{"formula": "intermetallic Hf2CuPd", "sg": "P4mm, #99", "case": "1/1 superlattice", "xc": "DFT (PBEsol)", "V/N [Å³/atom]": 17.0}
{"formula": "SnAt2", "case": "two-dimensional (2D) nanosheet, 180°-twisted bilayer, At-on-At stacking", "xc": "r²SCAN+rVV10", "conduction band minimum below the vacuum level [eV]": 3.80}
{"formula": "Zn2HfSnO6 (zinc hafnium tin oxide)", "sg": "R3, #146", "case": "1/1 superlattice", "xc": "mBJ", "hole conductivity effective mass (directional harmonic mean) [m_e]": 3.528}
{"formula": "YRh", "sg": "P63/mmc", "xc": "hybrid DFT (HSE06)", "V/N [Å³/atom]": 21.9, "experiment": "YRh (Pm-3m): volume 19.77 Å³/atom (diffraction)"}
{"formula": "Hf4C (hafnium carbide)", "sg": "Pm-3m, #221", "xc": "vdW-DF-cx", "electronic density of states near the Fermi level (within about 0.4 eV) [states/eV per atom]": 1.140}
{"formula": "LaVN2 (lanthanum vanadium nitride)", "sg": "P4/mmm, #123", "xc": "DFT (r2SCAN)", "V/N [Å³/atom]": 13.6}
{"formula": "intermetallic Hf4Ir3Rh3", "sg": "Cmmm, #65", "case": "1/1 superlattice", "xc": "DFT (PBEsol)", "electronic density of states near the Fermi level (within about 0.4 eV) [states/eV per atom]": 0.691}
{"formula": "ordered Mg0.75Zn0.25Se0.5S0.5", "sg": "Cmm2, #35", "case": "1/1 superlattice", "xc": "mBJ", "computed Eg [eV]": 3.84}
{"formula": "intermetallic TiNbAl2", "sg": "P4/mmm, #123", "case": "2/2 superlattice", "xc": "BEEF-vdW", "heat of formation [eV per atom]": -0.36}
{"formula": "intermetallic Co6NiPt", "sg": "P4/mmm, #123", "case": "2/2 superlattice", "xc": "hybrid DFT (HSE06)", "computed Eg [eV]": 0.00}
{"formula": "ordered Mo0.5W0.5Cr2", "sg": "F-43m, #216", "case": "1/1 superlattice", "xc": "DFT (r2SCAN)", "computed Eg [eV]": 0.00}
{"formula": "Ba4CuAuAs2 (barium copper gold arsenide)", "sg": "P4/nmm, #129", "case": "2/2 superlattice", "xc": "PBEsol+D3(BJ)", "computed Eg [eV]": 0.27}
{"formula": "ZrSeHI", "case": "two-dimensional (2D) nanosheet", "xc": "vdW-DF-cx", "computed Eg [eV]": 1.80}
{"formula": "TiTcNiAl", "sg": "F-43m", "xc": "PBEsol+DMFT", "computed Eg [eV]": 0.00}
{"formula": "D022 NbPd3", "sg": "I4/mmm, #139", "xc": "r²SCAN+D3(BJ)", "heat of formation [eV per atom]": -0.45}
{"formula": "Gd2MoO2 (gadolinium molybdenum oxide)", "sg": "I4/mmm, #139", "xc": "DFT (PBEsol)", "unit-cell edge length a [angstrom]": 3.887, "c-axis length [angstrom]": 12.58, "density [g cm⁻³]": 7.731, "average nearest-neighbor distance ⟨dNN⟩ [angstrom]": 2.481, "average distance between Gd and its 4 nearest neighbours [angstrom]": 2.250}
{"formula": "MnCoN2 (manganese cobalt nitride)", "sg": "P-4m2, #115", "case": "4/4 superlattice", "xc": "DFT (r2SCAN)", "remark": "doubtful", "heat of formation [eV per atom]": -0.11}
{"formula": "Ir2Co3Ni3", "sg": "Pmn21", "case": "2 + 2 superlattice", "xc": "DFT (r2SCAN)", "computed Eg [eV]": 0.00}
{"formula": "SnTeSe", "sg": "P3m1, #156", "case": "3/3 superlattice", "xc": "DFT (LDA)", "electronic density of states near the Fermi level (within about 0.4 eV) [states/eV per atom]": 0.483}
{"formula": "BaSrO2", "sg": "P-6m2", "case": "1 + 1 superlattice", "xc": "DFT (PBEsol)", "bulk elastic modulus [GPa]": 83}
{"formula": "ordered Ta2Mo0.5W0.5Fe", "sg": "P4/mmm, #123", "case": "1/1 superlattice", "xc": "DFT (PBEsol)", "elastic stiffness constant C11 [GPa]": 382.4, "elastic stiffness constant C12 [GPa]": 178.2, "elastic stiffness constant C13 [GPa]": 162.8, "elastic stiffness constant C33 [GPa]": 418.3, "elastic stiffness constant C44 [GPa]": 69.50, "νH": 0.346}
{"formula": "ordered PbHf0.5Zr0.5O3", "sg": "Amm2, #38", "case": "2/2 superlattice", "xc": "MACE-MPA-0+D3(BJ) (machine-learned potential)", "heat of formation [eV per atom]": -2.71}
{"formula": "LiCoIrSi (lithium cobalt iridium silicide)", "sg": "F-43m, #216", "case": "1/1 superlattice", "xc": "DFT (LDA)", "heat of formation [eV per atom]": -0.63}
{"formula": "Mn2Ga2Se5 (manganese gallium selenide)", "case": "two-dimensional (2D) nanosheet, bilayer, 0° twist, Se atop Ga", "xc": "r²SCAN+rVV10", "unit-cell edge length a [angstrom]": 3.864, "average nearest-neighbor distance ⟨dNN⟩ [angstrom]": 2.471, "height difference Δz between the highest and lowest atoms [angstrom]": 28.82, "spacing d between monolayer centers in the bilayer [angstrom]": 16.05}